Within PBE, Al1 As1 Ga1 In2 P3 (Pmm2, No. 25) (1 GPa) is found to have a lowest zone-center optical phonon frequency (negative if imaginary) of 63.77 cm^-1.

Within LDA, Ge1 Hf1 Mg2 O6 (R3, No. 146) is found to have a volume per atom of 10.2 Å^3/atom.

Within PBE, B2 N1 P1 (P3m1, No. 156) (biaxially strained by +2% in the (11-20) plane) is found to have an elastic strain energy of 11.61 meV/atom and a mean in-plane normal stress in the tension-positive convention of 10.17 GPa.

Within LDA, Ga2InAl2N5 (R3m) (+2% biaxial strain in the (0001) plane, other dimensions held) is found to have an elastic strain energy of 13.76 meV/atom and a mean in-plane normal stress in the tension-positive convention of 11.53 GPa.

Within EAM (force field), Au1 Pd1 (Pm-3m, No. 221) is found to have a volume per atom of 16.1 Å^3/atom.

Ge2 Pd1 Pt3 Si2 (Pm, No. 6) (biaxially strained by +2% in the (001) plane) was studied in SevenNet-0 (machine-learned potential), where its volume per atom equals 16.4 Å^3/atom.

Within HSE06@PBE, Mg2Zn2S3Se (P3m1) (+2.4% biaxial strain in the (10-10) plane, other dimensions held) is found to have a calculated lowest direct band-gap energy E_dir of 2.727 eV.

Ca2 Ge3 Ni1 (Pnnm, No. 58) was studied in PBE, where its formation enthalpy equals -0.50 eV atom⁻¹.

N1 Ta1 (P6_3mc, No. 186) was studied in PET-OMat-S (machine-learned potential), where its Debye temperature ΘD from the average sound velocity equals 131.8 K.

Within PBE, half-Heusler YPtSb is found to have a volume per atom of 24.1 Å^3/atom. In experiments on it, the volume is 23.05 Å³/atom (diffraction).

Cu2 S3 Sn1 (Cm, No. 8) (uniaxial strain ε = +1% along [100]) was studied in LDA, where its density of states within about 0.4 eV of the Fermi energy equals 0.359 states/eV per atom.

Within MACE-MPA-0+D3(BJ) (machine-learned potential), Ca2 O6 Sn1 Ti1 (Fm-3m, No. 225) is found to have a longitudinal wave speed cL in a polycrystal of 7.438 km s⁻¹, a polycrystalline shear wave velocity of 3.614 km s⁻¹ and a Debye temperature ΘD from the average sound velocity of 523.0 K.

Within PBEsol, Cd1 O3 Zn2 (Cm, No. 8) (uniaxial strain ε = +1.5% along [100]) is found to have a lattice parameter a of 12.35 Å, a lattice parameter b of 3.316 Å, a c-axis length of 8.014 Å, a mass per unit volume of 6.088 g/cc, a ⟨dNN⟩ of 2.005 Å and a shortest Zn nearest-neighbour distance of 1.951 Å.

bcc Au was studied in EAM (force field), where its energy relative to the face-centred cubic (fcc) structure equals 60.77 meV/atom.

Within PBEsol, KAgO (I4/mmm) (+3% shear strain between [110] and [001]) (remark: doubtful) is found to have a reciprocal of the direction-averaged inverse hole effective mass of 3.025 m_0.

Fe1 Ni1 (Pm-3m, No. 221) was studied in EAM (force field), where its total energy with respect to the P4/nmm structure equals -19.34 meV/atom.

Within PBE, Bi2 Cr4 Mn1 (I4/mcm, No. 140) is found to have a formation enthalpy of 0.47 eV atom⁻¹.

Within PBEsol, cubic Cs3Sb (Fm-3m) is found to have a calculated lowest direct band-gap energy E_dir of 1.103 eV. In the lab, Cs3Sb (alloy, Fd-3m) shows a band gap of 1.6 eV (300 K).

Within PET-OMat-S (machine-learned potential), Fe1 I6 Sr2 (Fm-3m, No. 225) is found to have a lowest zone-center optical phonon frequency (negative if imaginary) of -58.56 cm^-1.

Within r2SCAN, Ba2 O6 Pb1 Ti1 (Amm2, No. 38) (biaxially strained by -0.75% in the (001) plane) is found to have a lattice parameter a of 8.115 Å, a lattice parameter b of 5.906 Å, a c-axis length of 6.041 Å, a mass per unit volume of 7.177 g/cc, a ⟨dNN⟩ of 2.133 Å and a shortest Ti nearest-neighbour distance of 1.839 Å.

ordered In0.5Ga0.5P (P3m1, No. 156) was studied in PBEsol, where its Debye temperature ΘD from the average sound velocity equals 345.3 K.

Within LDA+SOC, CdI2-type SnSe2 (biaxially strained by -2% in the (0001) plane) is found to have a volume per atom of 24.3 Å^3/atom. Measurements on unstrained SnSe2 (P-3m1) find a volume of 25.74 Å³/atom (diffraction).

Cd1 Ga1 Mg1 (I-4m2, No. 119) was studied in PBEsol, where its density of states within about 0.2 eV of the Fermi energy equals 0.429 states/eV per atom and its mean Fermi velocity ⟨vF⟩ equals 11.12 10⁵ m/s.

Within PET-OMAD-S (machine-learned potential), Si6 Ti1 W1 Zr1 (P2, No. 3) (biaxially strained by +0.75% in the (001) plane) is found to have an elastic strain energy of 1.743 meV/atom and a mean in-plane normal stress in the tension-positive convention of 2.598 GPa.

Ag1 Au1 Te1 (Fddd, No. 70) was studied in PET-OMAD-S (machine-learned potential), where its lowest zone-center optical phonon frequency (negative if imaginary) equals -27.00 cm^-1.

Within PBE, NbTiCSi (P4/mmm) (at 4.5 GPa) is found to have a ΔV/V of -2.372 %.

Within GFN1-xTB (tight binding), ordered Ge0.25Si0.75 (R3m, No. 160) (biaxially strained by +1% in the (0001) plane) is found to have a lowest zone-center optical phonon frequency (negative if imaginary) of 79.56 cm^-1.

Within HSE06@PBE, a two-dimensional (2D) nanosheet of S8 Sn3 Zr1 is found to have an electron affinity of 5.54 eV.

S2 Se1 (C2, No. 5) (2 GPa) was studied in PBE+D3(BJ), where its first-shell Se bond distance (max.) equals 2.436 Å and its ΔV/V equals -10.23 %.

Hg1 Ni9 Tl2 (I4mm, No. 107) was studied in PBE, where its magnetization M equals 0.16 μB per atom.

SnSiO4 (F-43m) was studied in PBE (remark: without LO-TO splitting), where its highest optical phonon frequency at Γ equals 1037 cm^-1.

Ge1 O4 Zn2 (I-42m, No. 121) was studied in AM05, where its volume per atom equals 13.2 Å^3/atom. Experiment gives Ge1 O4 Zn2 (R-3) a volume of 13.41 Å³/atom (diffraction).